DFT results

| Compound | Symmetry | System | Method | Volume [Å³ per atom] | measured |
|---|---|---|---|---|---|
| Tl | Fm-3m, No. 225 | ISPIN = 1 | r²SCAN+rVV10 | 28.8 | Tl (P63/mmc): volume = 28.57 Å³/atom (297 K, diffraction) |
| intermetallic CrNi6Ga | P4/mmm, No. 123 | - | DFT (r2SCAN) | 11.0 | - |
| Dy2InTe | P63/mmc | - | DFT (r2SCAN) | 29.7 | - |
| HfNF | P21/c, No. 14 | - | DFT (r2SCAN) | 12.3 | - |
| lanthanum titanium oxide (La3TiO) | Pm-3m, No. 221 | - | DFT-PBEsol | 24.5 | - |
| double perovskite CuSr2TeO6 | - | - | hybrid DFT (HSE06) | 12.5 | volume = 12.49 Å³/atom (diffraction) |
| magnesium silver oxide (Mg2Ag30O) | P4/mmm, No. 123 | ISPIN = 1 | DFT (r2SCAN) | 17.1 | - |
| scandium indium telluride (ScInTe3) | R3m, No. 160 | - | DFT (r2SCAN) | 34.1 | - |